When Ba3Al2Sn2 (Immm) is calculated with DFT-r2SCAN, the lattice constant a is 4.612 Å, the lattice constant b is 5.279 Å, the lattice constant c is 20.71 Å, the density is 4.634 g/cm³ and the mean distance to the nearest neighbour is 3.090 Å. When it is measured, a = 4.594, b = 5.23, c = 20.634 Å (diffraction, on the paper's own axes).